With GW (G0W0@r2SCAN), we obtain for monoclinic tin dibromide (SnBr2) (space group C2/m, #12) (at the lattice parameters of SnCl2) a calculated energy gap of 2.19 eV. Experimentally, unstrained SnBr2 (Pnma) has a band gap of 3.4 eV (powder, 300 K, diffuse reflectance).
With DD-RSH-CAM, we obtain for orthorhombic CaMgSe2 (space group Cmcm, #63) a calculated energy gap of 3.52 eV.
Calculations on tetragonal Zn2PbGeP4 (space group I-4, #82) with DFT-HSE06 yield a calculated energy gap of 1.23 eV.
Calculations on BaPtSeO6 (space group P312) (on the lattice of BaPtTeO6) with DD-r2SCANH yield a calculated energy gap of 4.09 eV.
Calculations on rhombohedral NaDyS2 (space group R-3m, #166) with DFT-PBEsol yield a calculated energy gap of 0.00 eV.
With DFT-r2SCAN, we obtain for tetragonal Mg2Y6GaSi3 (space group I4mm, #107) a calculated energy gap of 0.00 eV.
Calculations on monoclinic Ca2Au2AsP (space group Cm, #8) with DFT-PBEsol yield a calculated energy gap of 0.00 eV.
With DFT-HSE06, we obtain for cubic ZrMoZn4 (space group F-43m, #216) (ε_biax = +1% in the (111) plane, all other strains zero) a calculated energy gap of 0.00 eV.
With DFT-PBEsol, we obtain for Mg2SnPbS2Se2 (space group Cm) a calculated energy gap of 0.86 eV.
With ωB97X, we obtain for Cs2K2Mg4Sb3As (space group I4mm) a calculated energy gap of 5.13 eV.
Calculations on TiNb2Al9 (space group P-3m1) with DFT-PBEsol yield a calculated energy gap of 0.00 eV.
With optB86b-vdW, we obtain for tetragonal BaCu2InS4 (space group I-42m, #121) a calculated energy gap of 0.00 eV.
With r2SCAN+rVV10, we obtain for rhombohedral La2CoNiO6 (space group R-3, #148) a calculated energy gap of 0.40 eV.
With PBEsol+D3, we obtain for CaCuSb (space group P63/mmc) (on the lattice of CaCuAs) a calculated energy gap of 0.00 eV.
With HISS, we obtain for cubic zirconium trialuminide (at p = 6 GPa) a calculated energy gap of 0.00 eV. When ZrAl3 (tetragonal, I4/mmm) at ambient pressure is measured, the band gap is 0 eV (a metal, no gap).
Calculations on orthorhombic Ti3NbC2N2 (space group Cmmm, #65) with HISS yield a calculated energy gap of 0.00 eV.
Calculations on tetragonal BaInAl (space group I4/mmm, #139) with WC yield a calculated energy gap of 0.00 eV.
With LC-ωPBE, we obtain for orthorhombic Rb2PdF3I (space group Amm2, #38) a calculated energy gap of 7.20 eV.
With DFT-HSE06, we obtain for hexagonal CsIrS2 (space group P63/mmc, #194) a calculated energy gap of 2.25 eV.
With DFT-r2SCAN, we obtain for trigonal SrPbCu2O2Se2 (space group P3m1, #156) a calculated energy gap of 0.00 eV.
With DFT-HSE06, we obtain for cubic Ir2ZnGe (space group Fm-3m, #225) a calculated energy gap of 0.00 eV.
Calculations on cubic NaCaAs (space group F-43m, #216) (at the lattice parameters of NaCaP) with DFT-PBEsol yield a calculated energy gap of 1.76 eV.
Calculations on tetragonal AgH4WNS4 (space group I-4, #82) with DD-PBE0+SOC yield a calculated energy gap of 2.83 eV.
Calculations on PdSeO3 (space group P21/m) (-1.6% biaxial strain in the (001) plane) with r2SCAN0 yield a calculated energy gap of 3.74 eV. In the lab, PdSeO3 (P21/m) shows an optical gap of 2.71 eV (nanostructure, 2 layers, UV-vis absorption).
With evGW0@PBEsol, we obtain for LaInCu2O4 (space group P-3m1) (on the lattice of LaYCu2O4) a calculated energy gap of 1.40 eV.
Calculations on orthorhombic MgCdZnSe3 (space group Imm2, #44) with RS-DDH yield a calculated energy gap of 2.51 eV.
With sX-LDA, we obtain for orthorhombic MgCu2SiS4 (space group Pmn21, #31) (ε_biax = -3.6% in the (010) plane, all other strains zero) a calculated energy gap of 3.15 eV. Measurements on unstrained MgCu2SiS4 (Pmn21) find a band gap of 3.2 eV (powder, UV/Vis/NIR diffuse reflectance).
With DD-RSH-CAM, we obtain for tetragonal Rb2MgSiTe4 (space group I-42m, #121) a calculated energy gap of 2.75 eV.
With WC, we obtain for W2IrNi (space group Pmmm) (on the lattice of W2IrPt) a calculated energy gap of 0.00 eV.
With DFT-PBEsol, we obtain for cubic Ba3MgO (space group Pm-3m, #221) (ε_biax = -1% in the (001) plane) a calculated energy gap of 0.00 eV.
Calculations on tetragonal Sr2GaNbO6 (space group I4/m, #87) with DFT-HSE06 yield a calculated energy gap of 5.05 eV. As measured, it has a band gap of 3.8 eV (powder, diffuse reflectance).
Calculations on tetragonal caesium orthovanadate (Cs3VO4) (space group I-42m, #121) with DFT-PBEsol yield a calculated energy gap of 3.15 eV.